CsKS (P4/nmm), (100) surface, 12.6 Å film; HSEsol; ionization potential: 3.49 eV
MoRh7 (Fm-3m), neutral C interstitial, 32-atom cell, Rh-rich; PBEsol; formation energy: 1.02 eV
ScHf2Zn9, (100)-oriented film, about 8 Å thick, orientation given in the ordered crystal's axes, with mercury in place of the outermost zinc; HSE06; density of states within about 0.2 eV of the Fermi level: 0.556 states/eV per atom
tetragonal Zr8C4O (P-4m2), neutral oxygen self-interstitial (O_i), calculated in a cell of 26 atoms; r2SCAN+rVV10; density of states within about 0.4 eV of the Fermi level: 0.470 states/eV per atom
monoclinic HfTi4C5 (C2/m), (100) surface, 8.9-Å-thick slab; r2SCAN; density of states within about 0.2 eV of the Fermi level: 0.498 states/eV per atom
tetragonal BeCdSn2As4 (I-4); r2SCAN; formation energy: -0.21 eV per atom
monoclinic Ag2HgGeSSe3 (Cm), (010) surface, 8.3-Å-thick slab; HSE06; mean distance to the nearest neighbour: 2.392 Å; distance between the film's outermost nuclei: 8.407 Å; shortest distance between two atoms: 2.243 Å
La2PdCu (Amm2); r2SCAN; lattice constant a: 4.638 Å; lattice constant b: 3.980 Å; lattice constant c: 11.05 Å; density: 7.291 g/cm³; mean distance to the nearest neighbour: 2.957 Å; shortest distance between two atoms: 2.852 Å
orthorhombic Cd2SnO4, rhodium substituting for cadmium (Rh_Cd), substituted fraction x = 1/8; HSE06; theoretical gap between filled and empty levels: 1.059 eV; net spin moment of the cell: 3 μB; largest spin moment on one atom: 2.304 μB
tetradymite-type Sb2SeTe2, manganese substituting for antimony (Mn_Sb), substituted fraction x = 1/14; vdW-DF2; theoretical widest gap near the Fermi level: 0.226 eV; theoretical gap between filled and empty levels: 0.000 eV [expt.: undoped Sb2SeTe2 (R-3m): band gap 0.34 eV (296 K, optical transmission)]
tetragonal Ni4ZnAl3 (P4/mmm); SevenNet-0 (machine-learned potential); formation energy: -0.57 eV per atom
tetragonal MgZnSe2 (I-42d), silver substituting for magnesium (Ag_Mg), substituted fraction x = 1/8; LDA (remark: doubtful: it includes the strain energy of another functional's geometry); substitution energy: 3.37 eV
rhombohedral BaAuO2 (R-3m), (11-20) surface, 10.4-Å-thick slab; PBEsol; surface energy: 0.39 J/m²
cubic RuCuZn2 (Fm-3m), (110) surface, 4.2-Å-thick slab; HSE06; theoretical band gap: 0.00 eV
tetragonal Nb5Pt4Cu (P4/mmm), neutral niobium-on-platinum antisite (Nb_Pt) (site 1 of 2), pure-element reservoirs, 40-atom supercell; r2SCAN+SOC (remark: doubtful: it includes the strain energy of another functional's geometry); formation energy: 2.33 eV
TaNbMoCr (F-43m), W substituting for Mo, 1 in 8; PBEsol; substitution energy: 0.20 eV
orthorhombic HgZn2S3 (Imm2), (100) surface, 3.9-Å-thick slab; EV93; ionization potential: 5.56 eV
Sc12TiAl3 (P4/mmm), neutral Al vacancy (site 1 of 2), 32-atom cell; HSE06; density of states within about 0.4 eV of the Fermi level: 1.107 states/eV per atom
triclinic Cu4In3AlSe8 (P1), mercury substituting for indium (Hg_In) (site 1 of 3), substituted fraction x = 1/6; r2SCAN; substitution energy: 1.26 eV
orthorhombic Au4CuGa (Cmmm), (010) surface, 16.3-Å-thick slab; HSE06; density of states within about 0.2 eV of the Fermi level: 0.225 states/eV per atom
tetragonal YFe2BSi (I4mm); r2SCAN; lattice constant a: 3.665 Å; lattice constant c: 9.957 Å; density: 5.947 g/cm³; mean distance to the nearest neighbour: 2.338 Å; shortest distance between two atoms: 2.210 Å
tetragonal LaIr2GeSi (I4mm), (100) surface, 16.5-Å-thick slab; PBEsol; density of states within about 0.2 eV of the Fermi level: 0.506 states/eV per atom
Y6RuGa2 (P-62m); optPBE-vdW (remark: doubtful: it includes the strain energy of another functional's geometry); formation energy: -0.43 eV per atom
tetragonal TaAs (I41md), lead substituting for arsenic (Pb_As), substituted fraction x = 1/18; PET-OMat-S (machine-learned potential); substitution energy: 3.25 eV